Calculated properties

## C8H8N2Se2 (space group #15), at 3 GPa
evGW0@PBEsol results
theoretical bandgap energy: 2.07 eV

## BaAgPb6 (space group #123)
DFT-r2SCAN results
mass per unit volume: 9.182 g/cm³
mean nearest-neighbour distance: 3.189 Å
unit-cell parameter a: 5.043 Å
cell parameter along the c axis: 10.59 Å
⟨d⟩ from the Pb site to its 5 NNs: 3.201 Å

## Y2VNiO6 (space group #148)
DFT-PBEsol results
remark: doubtful
net magnetization: 0.10 μB/atom

## alpha-Fe2O3 (space group R-3c), +1.12% shear strain between [11-20] and [0001]
DFT-HSE06 results
maximum local spin moment: 4.264 μB
measured: unstrained Fe2O3 (R-3c): ordered moment = 4.22 μB (powder, for Fe, neutron diffraction)

## C18H10F2N2 (space group #14)
MVS results
remark: doubtful
hole effective mass (harmonic mean over directions): 7.101 mₑ

## Ag2CuAl (space group P4/mmm)
DFT-PBEsol results
formation energy: -0.07 eV per atom

## SrCaAg2O4 (space group #12)
DFT-HSE06 results
formation energy: -1.48 eV per atom

## B7N3Sb2As2 (space group #1)
DFT-PBEsol results
hole effective mass (harmonic mean over directions): 0.796 mₑ
median optical transition energy: 5.206 eV

## DyNi2Pb (space group #225)
DFT-PBEsol results
formation energy: -0.26 eV per atom

## silicon carbide (space group #156)
DFT-HSE06 results
atomic volume: 10.6 Å³/atom
measured: SiC (R3m): volume = 10.35 Å³/atom (diffraction)

## InAl3As2P2 (space group #156)
DFT-HSE06 results
unit-cell parameter a: 4.008 Å
cell parameter along the c axis: 13.17 Å
mass per unit volume: 3.693 g/cm³
mean nearest-neighbour distance: 2.420 Å
shortest P–neighbor distance in the first coordination shell: 2.367 Å
distance from phosphorus to the furthest atom in its first coordination sphere: 2.502 Å

## AgAlSiS4 (space group #82)
DFT-r2SCAN results
hole effective mass (harmonic mean over directions): 1.498 mₑ